fcc Ir: calculated and measured properties

### C11
| source | value | notes |
|---|---|---|
| r2SCAN+D3 | 655 GPa | calculated |
| RPBE | 562 GPa | calculated |
| BLYP | 493 GPa | calculated |
| DFT-PBEsol | 647.5 GPa | calculated |
| OFR2 | 636 GPa | calculated |
| MEAM (force field) | 600.5 GPa | calculated |
| DFT-HSE06 | 678 GPa | calculated |
| SCAN | 714.8 GPa | calculated |
| DFT-r2SCAN | 635.2 GPa | calculated |
| DFT-PBE | 586.7 GPa | calculated |
| MACE-MPA-0 (machine-learned potential) | 706.2 GPa | calculated |
| HSEsol | 717 GPa | calculated |
| DFT (LDA) | 669.6 GPa | calculated |
| revTPSS | 654.3 GPa | calculated |
| measured | 580 GPa | single crystal, 300 K |
| measured | 600 GPa | fcc, single crystal, 298 K |
| measured | 590 GPa | fcc |
| measured | 596 GPa | 0 K |

### Resistivity at 300 K
| source | value | notes |
|---|---|---|
| PBEsol + spin-orbit coupling | 5 μΩ cm | calculated |
| DFT-r2SCAN | 4.698 μΩ cm | calculated |
| DFT-PBEsol | 4.322 μΩ cm | calculated |
| measured | 5.26 μΩ cm | given as electrical conductivity |
| measured | 5.29 μΩ cm | electrical conductivity |
| measured | 4.7 μΩ cm | fcc, 298 K |
| measured | 5.1 μΩ cm | 295 K, residual resistivity subtracted |

### Superconducting temperature
| source | value | notes |
|---|---|---|
| PBEsol + spin-orbit coupling | 0.37 K | calculated |
| DFT-r2SCAN | 0.58 K | calculated |
| PBEsol + spin-orbit coupling, by Allen and Dynes formula | 0.41 K | calculated |
| PBEsol + spin-orbit coupling, by McMillan's formula | 0.4 K | calculated |
| r2SCAN, by McMillan's formula | 0.63 K | calculated |
| r2SCAN, by Allen and Dynes formula | 0.64 K | calculated |
| measured | 0.11 K | fcc |

### Electron-phonon coupling
| source | value | notes |
|---|---|---|
| PBEsol + spin-orbit coupling | 0.4 | calculated |
| DFT-r2SCAN | 0.429 | calculated |
| DFT-PBEsol | 0.396 | calculated |
| Eliashberg theory (on r2SCAN's linear response, with PBEsol's spin-orbit correction) | 0.43 | calculated |
| measured | 0.35 | fcc |
| measured | 0.33 | by McMillan's formula, from Tc and Debye temperature with mu* = 0.13 |
| measured | 0.34 | by McMillan's formula, from Tc and Debye temperature with mu* = 0.13 |

### Lattice constant a
| source | value | notes |
|---|---|---|
| LAK | 3.875 Å | calculated |
| DFT (LDA) | 3.811 Å | calculated |
| r2SCAN+D3 | 3.831 Å | calculated |
| r2SCAN+D4 | 3.835 Å | calculated |
| SCAN | 3.813 Å | calculated |
| DFT-r2SCAN | 3.852 Å | calculated |
| HSEsol | 3.802 Å | calculated |
| DFT-HSE06 | 3.825 Å | calculated |
| DFT-PBEsol | 3.831 Å | calculated |
| DFT-PBE | 3.872 Å | calculated |
| rVV10 | 3.914 Å | calculated |
| MS2 | 3.82 Å | calculated |
| revTPSS | 3.826 Å | calculated |
| BEEF-vdW | 3.883 Å | calculated |
| measured | 3.837 Å | fcc, synchrotron powder XRD |
| measured | 3.839 Å | 293 K |

### Grüneisen parameter at 300 K
| source | value | notes |
|---|---|---|
| DFT-PBE | 2.524 | calculated |
| PET-OMAD-S (machine-learned potential) | 2.833 | calculated |
| DFT-PBEsol | 2.465 | calculated |
| DFT (LDA) | 2.442 | calculated |
| r2SCAN, quasi-harmonic to first order | 2.51 | calculated |
| DFT-r2SCAN | 2.51 | calculated |
| measured | 1.97 | - |